Computed values

At the DFT (PBEsol) level, Ti6Al2C (No. 189) (remark: without LO-TO splitting) shows a maximum zone-center phonon frequency (no LO-TO splitting) of 574 cm^-1.
According to PET-OMAD-S (machine-learned potential), LaSbO4 (Cmmm) (remark: without LO-TO splitting) has a maximum zone-center phonon frequency (no LO-TO splitting) of 695 cm^-1.
At the DFT (r2SCAN) level, ZnHgTi2O6 (R3) (-1.2% uniaxial strain along [0001]) (remark: without LO-TO splitting) shows a maximum zone-center phonon frequency (no LO-TO splitting) of 693 cm^-1.
At the DFT (PBEsol) level, RuSn (No. 221) (remark: without LO-TO splitting) shows a maximum zone-center phonon frequency (no LO-TO splitting) of 165 cm^-1.
According to rVV10, Sn3SSe5 (P3m1) (at 2 GPa) (remark: without LO-TO splitting) has a maximum zone-center phonon frequency (no LO-TO splitting) of 284 cm^-1.
At the DFT (PBEsol) level, CaLaPd2As2 (P-3m1) (+2.4% uniaxial strain along [11-20]) (remark: without LO-TO splitting) shows a maximum zone-center phonon frequency (no LO-TO splitting) of 224 cm^-1.
According to DFT (r2SCAN), Mg5CdS2Se4 (No. 1) (remark: without LO-TO splitting) has a maximum zone-center phonon frequency (no LO-TO splitting) of 333 cm^-1.
According to DFT (PBEsol), K3InBr4 (No. 139) (remark: without LO-TO splitting) has a maximum zone-center phonon frequency (no LO-TO splitting) of 122 cm^-1.
At the PET-OMAD-S (machine-learned potential) level, TiCuAl6 (No. 225) (remark: without LO-TO splitting) shows a maximum zone-center phonon frequency (no LO-TO splitting) of 368 cm^-1.
According to PET-OMat-S (machine-learned potential), Mo2PtRh (No. 65) (remark: without LO-TO splitting) has a maximum zone-center phonon frequency (no LO-TO splitting) of 215 cm^-1.
According to DFT (r2SCAN), Pd4Au4Ge (I4/mmm) (remark: without LO-TO splitting) has a maximum zone-center phonon frequency (no LO-TO splitting) of 179 cm^-1.
According to DFT (PBEsol), Sc2Zr2FeRuCo2 (I4mm) (+2.4% biaxial strain in the (001) plane) (remark: without LO-TO splitting) has a maximum zone-center phonon frequency (no LO-TO splitting) of 308 cm^-1.
According to DFT (PBEsol), ordered Cd0.2Zn0.8Se0.4Te0.6 (No. 160) (remark: without LO-TO splitting) has a maximum zone-center phonon frequency (no LO-TO splitting) of 228 cm^-1.
According to HSE03, Zr3Mo (No. 71) (remark: without LO-TO splitting) has a maximum zone-center phonon frequency (no LO-TO splitting) of 202 cm^-1.
According to r2SCAN+D3(BJ)-ATM, BeCd3S4 (No. 215) (remark: without LO-TO splitting) has a maximum zone-center phonon frequency (no LO-TO splitting) of 464 cm^-1.
According to PET-OMat-S (machine-learned potential), Zn2GaAl2 (No. 10) (remark: without LO-TO splitting) has a maximum zone-center phonon frequency (no LO-TO splitting) of 235 cm^-1.
At the hybrid DFT (HSE06) level, ordered K0.5Na0.5AgC2N2 (No. 10) (at 6 GPa) (remark: without LO-TO splitting) shows a maximum zone-center phonon frequency (no LO-TO splitting) of 2269 cm^-1.
According to DFT (r2SCAN), Mg2LaCdP3 (No. 194) (on the lattice of Mg2LaZnP3) (remark: doubtful: the smearing may have much effect on the result; without LO-TO splitting) has a maximum zone-center phonon frequency (no LO-TO splitting) of 396 cm^-1.
According to hybrid DFT (HSE06), Ba2ScBiO6 (R-3) (+2% biaxial strain in the (0001) plane) (remark: without LO-TO splitting) has a maximum zone-center phonon frequency (no LO-TO splitting) of 700 cm^-1.
At the DFT (PBEsol) level, Zr3MoRu2Si3 (No. 38) (remark: without LO-TO splitting) shows a maximum zone-center phonon frequency (no LO-TO splitting) of 411 cm^-1.
At the DFT (PBEsol) level, Pb3ZnSn2Te6 (No. 38) (on the lattice of Pb3CdSn2Te6) (remark: without LO-TO splitting) shows a maximum zone-center phonon frequency (no LO-TO splitting) of 142 cm^-1.
According to DFT (r2SCAN), LaTaO4 (No. 88) (+3.6% biaxial strain in the (001) plane, other dimensions held) (remark: without LO-TO splitting) has a maximum zone-center phonon frequency (no LO-TO splitting) of 805 cm^-1. As measured, unstrained LaTaO4 (P21/c) has a highest zone-centre phonon of 832 cm⁻¹ (polycrystal, 97.5% dense, infrared reflectivity fit).
At the HSE03 level, ScInSe2 (P63/mmc) (on the lattice of ScInS2) (remark: without LO-TO splitting) shows a maximum zone-center phonon frequency (no LO-TO splitting) of 330 cm^-1.
At the DFT (PBEsol) level, NiMoO3 (No. 148) (+1% biaxial strain in the (0001) plane) (remark: without LO-TO splitting) shows a maximum zone-center phonon frequency (no LO-TO splitting) of 618 cm^-1.